crystal; space group; experiment; theory; remark; result
orthorhombic diarsenic pentoxide; -; volume 12.07 Å³/atom (diffraction); PBE+D3; -; volume 12.5 Å³/atom
CsLu7Se11; Cmce; -; AM05; -; calculated band gap 1.38 eV
Nd3Ni13B2; P6/mmm; -; revTPSS; 4f moments left out; spin moment of Ni 0.33 μB
tetrapotassium hexaniobate; Pna2_1; -; r2SCAN; -; formation energy -2.82 eV/atom